Computed values

- CaF2 (Fm-3m), +1.5% uniaxial strain along [110], other dimensions held: PET-OMAD-S (machine-learned potential) (remark: without LO-TO splitting) highest optical phonon frequency at Γ 314 1/cm; vs measured: unstrained CaF2 (fluorite, Fm-3m): highest zone-centre phonon = 323 cm⁻¹ (single crystal, 300 K, Raman spectroscopy)
- AlCu (P-6m2), +2.4% biaxial strain in the (0001) plane: EAM (force field) (remark: doubtful: it relaxed to a cell whose proportions differ from the given one's by over 8%; without LO-TO splitting) highest optical phonon frequency at Γ 294 1/cm
- Al4TeSe2S (P3m1): PBE+D4 (remark: without LO-TO splitting) highest optical phonon frequency at Γ 464 1/cm
- LaH2F (P6/mmm), -2% uniaxial strain along [11-20]: r2SCAN (remark: without LO-TO splitting) highest optical phonon frequency at Γ 1178 1/cm
- CdI2-type MgI2 (P-3m1): r²SCAN+D3(BJ) (remark: without LO-TO splitting) highest optical phonon frequency at Γ 264 1/cm
- RhAl2 (Fm-3m), in the PtAl2 lattice: r2SCAN (remark: without LO-TO splitting) highest optical phonon frequency at Γ 291 1/cm
- W2Se3S, 2D form, ε_biax = -1% in plane: PET-OMAD-S (machine-learned potential) (remark: without LO-TO splitting) highest optical phonon frequency at Γ 394 1/cm
- SiGe7 (Amm2), +1% uniaxial strain parallel to [010]: Tersoff (force field) (remark: without LO-TO splitting) highest optical phonon frequency at Γ 416 1/cm
- Mg3Zn2O5 (R-3m): PBEsol (remark: without LO-TO splitting) highest optical phonon frequency at Γ 643 1/cm
- MgAg (R-3m): SevenNet-0 (machine-learned potential) (remark: without LO-TO splitting) highest optical phonon frequency at Γ 250 1/cm
- hcp yttrium (P63/mmc), (0001) biaxial strain, ε = +1.2%: PBE (remark: without LO-TO splitting) highest optical phonon frequency at Γ 154 1/cm
- lanthanum hexaboride (Pm-3m), pressurized to 2 GPa: PBEsol (remark: without LO-TO splitting) highest optical phonon frequency at Γ 1312 1/cm; vs measured: LaB6 (Pm-3m) at ambient pressure: highest zone-centre phonon = 1258 cm⁻¹ (A1g, highest Raman-active mode, Raman scattering)
- beta′-NbRu, -1% uniaxial strain parallel to [110]: SevenNet-0 (machine-learned potential) (remark: without LO-TO splitting) highest optical phonon frequency at Γ 57 1/cm
- AZTS (I-42m), +5.4% [110]/[001] shear strain: PBEsol (remark: without LO-TO splitting) highest optical phonon frequency at Γ 334 1/cm
- LiLaHfTiO6 (F-43m): PBEsol (remark: without LO-TO splitting) highest optical phonon frequency at Γ 897 1/cm
- TiGeO4 (Cmmm), at 5 GPa: PBEsol (remark: without LO-TO splitting) highest optical phonon frequency at Γ 825 1/cm